First-principles data

Sr₃Bi₂O₈ (R3̄m); PET-OMAD-S (machine-learned potential); volume 16.7 A^3/atom
YRhPtZn (F-43m); r2SCAN+D3(BJ); volume 16.7 A^3/atom
Zn₂SnO₄ (Pbam); r2SCAN; volume 11.5 A^3/atom
zincite (ZnO); PET-OMat-S (machine-learned potential); volume 12.4 A^3/atom; vs experiment: volume 11.90 Å³/atom (293 K, diffraction)
BN (F-43m), +1.2% uniaxial strain along [111]; non-SCC DFTB (tight binding); volume 6.4 A^3/atom; vs experiment: unstrained BN (F-43m): volume 5.91 Å³/atom (diffraction)
TaS4 (P4/mcc); r2SCAN; volume 18.9 A^3/atom
Ir2Cu2Ni (R-3m); optPBE-vdW; volume 13.3 A^3/atom
SiO₂ (C2); N12; volume 16.1 A^3/atom; vs experiment: SiO2 (P3221): volume 12.56 Å³/atom (diffraction)
ZrAgGa₂ (P4/mmm); BEEF-vdW; volume 18.2 A^3/atom
BaSr₃Pd (I4mm); r2SCAN; volume 47.9 A^3/atom
YAlO3 (Imma); SCAN+rVV10; volume 10.0 A^3/atom; vs experiment: YAlO3 (P63/mmc): volume 12.34 Å³/atom (diffraction)
ordered Cd₀.₅Zn₀.₅S (Pmn2₁); PBEsol; volume 21.8 A^3/atom
ordered AlAs₀.₄P₀.₆ (R3m), (0001) in-plane biaxial strain of +1.5%; PBEsol; volume 21.9 A^3/atom
Al3NPAs (Imm2), -2% biaxial strain in the (001) plane; PBEsol; volume 16.8 A^3/atom
SnPbC₃Si₃ (Pm); r2SCAN; volume 16.1 A^3/atom
LaPtSn (P-6m2), -1.2% biaxial strain in the (11-20) plane; HSE06; volume 24.6 A^3/atom; vs experiment: unstrained LaPtSn (Pnma): volume 23.63 Å³/atom (diffraction)